compound & symmetry & case & method & K_0 [GPa] & observed \\
\hline
CaCu5-type LaCu₅ & P6/mmm, hexagonal & - & PET-OMAD-S (machine-learned potential) & 99 & - \\
TiTaNb2N4 & P4mm & - & DFT (PBEsol) & 329 & - \\
wolframite InTaO₄ & P2/c, monoclinic & - & DFT (PBEsol) & 181 & bulk modulus 179 GPa (wolframite) \\
B1 NaBr & - & - & DFT (PBEsol) & 23 & bulk modulus 19.9 GPa (rocksalt, 293 K) \\
GaF3 & R-3c & - & PET-OMAD-S (machine-learned potential) & 36 & bulk modulus 28 GPa (powder, angle-dispersive X-ray diffraction up to 10 GPa) \\
zinc-blende InP & - & under 2 GPa pressure & PET-OMAD-S (machine-learned potential) & 75 & InP (zincblende, F-43m) at ambient pressure: bulk modulus 71.1 GPa (single crystal, 300 K, from measured elastic constants, ultrasonic wave velocities) \\
TaIrCu₂ & P4/mmm, tetragonal & - & PET-OMAD-S (machine-learned potential) & 229 & - \\
ScGaPAs & R3m, rhombohedral & - & PET-OMAD-S (machine-learned potential) & 64 & - \\
zinc-blende AgI & - & - & DFT (PBEsol) & 34 & bulk modulus 24.3 GPa (zincblende) \\
Si3C5 & P-43m & - & DFT (PBEsol) & 250 & - \\
C15 TaV₂ & Fd3̄m, cubic & - & DFT (PBEsol) & 213 & bulk modulus 194 GPa (C15, 298 K) \\
CuAu-ordered GaSb₀.₅As₀.₅ & - & - & DFT (PBEsol) & 60 & - \\
IrCuAl₂ & P4/mmm, tetragonal & - & PET-OMAD-S (machine-learned potential) & 169 & - \\
CdO & Fm-3m & - & DFT (PBE) & 127 & bulk modulus 148 GPa (monteponite, 298 K, isothermal, K' fixed at 4) \\
TaTiGe₂Si₂ & F222, orthorhombic & - & PET-MAD-S 1.6 (machine-learned potential) & 141 & - \\
Cu & Fm-3m & - & DFT (PBE) & 139 & bulk modulus 140 GPa (293 K, soft) \\